DFT results

We ran r2SCAN+rVV10 on NbSrO3 in No. 166 and found that its average volume per atom is 13 Å³ per atom. Experimentally, NbSrO3 (Pnma) has a volume of 13.07 Å³/atom (diffraction).
When B1 magnesium sulfide is calculated with MACE-MPA-0 (machine-learned potential), the average volume per atom is 18 Å³ per atom. As measured, it has a volume of 17.61 Å³/atom (diffraction).
When GeSi3O8 in No. 143 is calculated with rigid-ion Morse (force field), the average volume per atom is 18 Å³ per atom.
When GeP (germanium phosphide) in No. 12 is calculated with SevenNet-l3i5+D3(BJ) (machine-learned potential), the average volume per atom is 19 Å³ per atom. Experiment gives it a volume of 20.75 Å³/atom (90 K, diffraction).
When orthorhombic tridymite (SiO2) in C2221 is calculated with MACE-MPA-0 (machine-learned potential), the average volume per atom is 16 Å³ per atom. In experiments on it, the volume is 15.08 Å³/atom (diffraction).
We ran PBE+D3(BJ) on ZrW2TaSe5S3 in No. 6 and found that its average volume per atom is 20 Å³ per atom.
We ran PET-OMat-S (machine-learned potential) on Nb3TaC4 in No. 221 and found that its average volume per atom is 11 Å³ per atom.
When Sn2Rb2Cl5Br in No. 65 is calculated with PET-OMat-S (machine-learned potential), the average volume per atom is 36 Å³ per atom.
When marcasite-type nickel diarsenide is calculated with DFT (PBEsol), the average volume per atom is 16 Å³ per atom. When it is measured, the volume is 16.29 Å³/atom (diffraction).
When ZnV3Zr2 in No. 166 is calculated with PET-OMat-S (machine-learned potential), the average volume per atom is 17 Å³ per atom.
We ran MACE-MPA-0 (machine-learned potential) on Rb2Se3 in No. 36 (remark: doubtful: it relaxed to a cell whose proportions differ from the given one's by over 8%) and found that its average volume per atom is 36 Å³ per atom. Experiment gives it a volume of 34.02 Å³/atom (diffraction).
We ran TPSS on SnGeO4 in No. 109 and found that its average volume per atom is 11 Å³ per atom.
When NiCoSi4 in No. 12 is calculated with PET-OMat-S (machine-learned potential), the average volume per atom is 13 Å³ per atom.
When MoPt2-type Pt2V is calculated with PET-OMat-S (machine-learned potential), the average volume per atom is 15 Å³ per atom. In the lab, Pt2V (Immm) shows a volume of 14.39 Å³/atom (diffraction).
When AuAgNa6O2 in No. 225 is calculated with DFT (PBE), the average volume per atom is 20 Å³ per atom.
When In2TeS in No. 156 is calculated with DFT (LDA), the average volume per atom is 29 Å³ per atom.